Simulation summary

We ran EAM (force field) on intermetallic Ta3Mo4 (I4mm, No. 107) and found that its Hill-averaged shear modulus GH is 93.62 GPa, its Young's modulus (Voigt–Reuss–Hill average) is 246.9 GPa, its total energy with respect to the I4/mmm structure is 17.54 meV/atom, its Voigt-Reuss-Hill Poisson ratio ν_VRH is 0.318, its longitudinal sound velocity vl (polycrystalline) is 5.140 km s⁻¹ and its shear sound speed (polycrystalline) is 2.653 km s⁻¹.

We ran PET-OMat-S (machine-learned potential) on A15 V3Pt and found that its Hill-averaged shear modulus GH is 84.62 GPa, its Young's modulus (Voigt–Reuss–Hill average) is 223.4 GPa, its elastic stiffness constant C11 is 377.8 GPa, its elastic stiffness constant C12 is 121.2 GPa, its elastic stiffness constant C44 is 63.66 GPa and its Voigt-Reuss-Hill Poisson ratio ν_VRH is 0.320.

When indium mononitride (InN) is calculated with r2SCAN, the Hill-averaged shear modulus GH is 56.75 GPa, the Young's modulus (Voigt–Reuss–Hill average) is 149.9 GPa, the elastic stiffness constant C11 is 223.0 GPa, the elastic stiffness constant C12 is 109.9 GPa, the elastic stiffness constant C13 is 90.33 GPa and the elastic stiffness constant C33 is 228.3 GPa. Measurements on it find a C12 of 104 GPa (wurtzite, 300 K). Measurements on InN (P63mc) find a C11 of 225 GPa (film, grazing-incidence inelastic x-ray scattering), a C13 of 108 GPa (film, grazing-incidence inelastic x-ray scattering) and a C33 of 265 GPa (film, grazing-incidence inelastic x-ray scattering).

When RbBiSTe (R3m, No. 160) is calculated with SevenNet-0 (machine-learned potential), the Hill-averaged shear modulus GH is 10.42 GPa, the Young's modulus (Voigt–Reuss–Hill average) is 27.70 GPa, the elastic stiffness constant C11 is 40.90 GPa, the elastic stiffness constant C12 is 22.16 GPa, the elastic stiffness constant C13 is 19.03 GPa and the elastic stiffness constant C33 is 40.94 GPa.

We ran MACE-MPA-0 (machine-learned potential) on In3B2SbAs4 (Imm2, No. 44) and found that its Hill-averaged shear modulus GH is 17.29 GPa, its Young's modulus (Voigt–Reuss–Hill average) is 47.31 GPa, its Voigt-Reuss-Hill Poisson ratio ν_VRH is 0.368, its empirical Vickers hardness estimate is 2.611 GPa, its longitudinal sound velocity vl (polycrystalline) is 3.867 km s⁻¹ and its shear sound speed (polycrystalline) is 1.767 km s⁻¹.

We ran MACE-MPA-0 (machine-learned potential) on intermetallic ScTiCu4Ga2 (P4/mmm, No. 123) and found that its Hill-averaged shear modulus GH is 27.62 GPa, its Young's modulus (Voigt–Reuss–Hill average) is 76.01 GPa, its elastic stiffness constant C11 is 157.9 GPa, its elastic stiffness constant C12 is 46.35 GPa, its elastic stiffness constant C13 is 93.83 GPa and its elastic stiffness constant C33 is 144.1 GPa.

We ran SevenNet-l3i5 (machine-learned potential) on intermetallic RhAl3 (P63/mmc, No. 194) and found that its Hill-averaged shear modulus GH is 18.62 GPa, its Young's modulus (Voigt–Reuss–Hill average) is 53.35 GPa, its elastic stiffness constant C11 is 182.4 GPa, its elastic stiffness constant C12 is 155.8 GPa, its elastic stiffness constant C13 is 81.72 GPa and its elastic stiffness constant C33 is 198.0 GPa.

We ran SevenNet-0 (machine-learned potential) on Ga4Al3P3As4 (Imm2, No. 44) and found that its Hill-averaged shear modulus GH is 31.67 GPa, its Young's modulus (Voigt–Reuss–Hill average) is 82.64 GPa, its Voigt-Reuss-Hill Poisson ratio ν_VRH is 0.305, its empirical Vickers hardness estimate is 4.782 GPa, its longitudinal sound velocity vl (polycrystalline) is 5.316 km s⁻¹ and its shear sound speed (polycrystalline) is 2.817 km s⁻¹.

When silicon(IV) oxide (SiO2) (P-3m1, No. 164) is calculated with r²SCAN+D3(BJ), the Hill-averaged shear modulus GH is 65.57 GPa, the Young's modulus (Voigt–Reuss–Hill average) is 161.4 GPa, the elastic stiffness constant C11 is 552.2 GPa, the elastic stiffness constant C12 is 123.0 GPa and the elastic stiffness constant C13 is 7.60 GPa. In experiments on SiO2 (amorphous, fused quartz), the Young's modulus is 73 GPa. In experiments on SiO2 (amorphous, vitreous), the shear modulus is 31 GPa (298 K).

We ran PET-OMat-S (machine-learned potential) on intermetallic LaCu2Ga (R-3m, No. 166) and found that its Hill-averaged shear modulus GH is 31.67 GPa, its Young's modulus (Voigt–Reuss–Hill average) is 83.12 GPa, its total energy with respect to the P63/mmc structure is 4.15 meV/atom, its Voigt-Reuss-Hill Poisson ratio ν_VRH is 0.312, its longitudinal sound velocity vl (polycrystalline) is 4.045 km s⁻¹ and its shear sound speed (polycrystalline) is 2.114 km s⁻¹.

We ran MACE-MPA-0 (machine-learned potential) on intermetallic TaIr (Cmcm, No. 63) and found that its Hill-averaged shear modulus GH is 63.33 GPa, its Young's modulus (Voigt–Reuss–Hill average) is 176.3 GPa, its Voigt-Reuss-Hill Poisson ratio ν_VRH is 0.392, its longitudinal sound velocity vl (polycrystalline) is 4.338 km s⁻¹, its shear sound speed (polycrystalline) is 1.827 km s⁻¹ and its θD^el is 242.5 K.

We ran PET-OMat-S (machine-learned potential) on intermetallic TiRhCoPb (R3m, No. 160) and found that its Hill-averaged shear modulus GH is 39.07 GPa, its Young's modulus (Voigt–Reuss–Hill average) is 107.6 GPa, its elastic stiffness constant C11 is 205.8 GPa, its elastic stiffness constant C12 is 120.0 GPa, its elastic stiffness constant C13 is 111.0 GPa and its elastic stiffness constant C33 is 213.6 GPa.

When silver orthoarsenate (Ag3AsO4) (C2/c, No. 15) is calculated with SevenNet-0 (machine-learned potential), the Hill-averaged shear modulus GH is 10.99 GPa, the Young's modulus (Voigt–Reuss–Hill average) is 30.90 GPa, the Voigt-Reuss-Hill Poisson ratio ν_VRH is 0.406, the longitudinal sound velocity vl (polycrystalline) is 3.344 km s⁻¹, the shear sound speed (polycrystalline) is 1.331 km s⁻¹ and the θD^el is 180.1 K.

When intermetallic FeCo3Ni3 (P63/m, No. 176) is calculated with EAM (force field), the Hill-averaged shear modulus GH is 63.70 GPa, the Young's modulus (Voigt–Reuss–Hill average) is 169.3 GPa, the elastic stiffness constant C11 is 265.6 GPa, the elastic stiffness constant C12 is 149.8 GPa, the elastic stiffness constant C13 is 90.97 GPa and the elastic stiffness constant C33 is 293.9 GPa.

We ran MACE-MPA-0 (machine-learned potential) on CuHg2GaSe3S (Cc, No. 9) and found that its Hill-averaged shear modulus GH is 17.63 GPa, its Young's modulus (Voigt–Reuss–Hill average) is 47.11 GPa, its highest Γ-point phonon frequency of the simulation cell is 275.3 cm-1, its configurational energy relative to the ordered Cm structure containing 67% unlike pairs is 1.541 meV/atom, its Voigt-Reuss-Hill Poisson ratio ν_VRH is 0.336 and its longitudinal sound velocity vl (polycrystalline) is 3.310 km s⁻¹.

We ran PET-OMat-S (machine-learned potential) on MoPtAu (Cmmm) (on the lattice of MoPdPt) and found that its Hill-averaged shear modulus GH is 78.61 GPa, its Young's modulus (Voigt–Reuss–Hill average) is 214.7 GPa, its Voigt-Reuss-Hill Poisson ratio ν_VRH is 0.365, its longitudinal sound velocity vl (polycrystalline) is 4.590 km s⁻¹, its shear sound speed (polycrystalline) is 2.113 km s⁻¹ and its θD^el is 285.2 K.